First-principles data

In experiments on HgI2 (P42/nmc), the volume is 39.46 Å³/atom (diffraction). When α-HgI2 is calculated with vdW-DF-cx (remark: doubtful: it relaxed to a cell whose proportions differ from the given one's by over 8%), the volume is 37 A^3/atom.
When SnPbBa2O6 (Fm-3m) is calculated with MACE-MPA-0 (machine-learned potential), the ΔH_f is -2.1 eV/atom.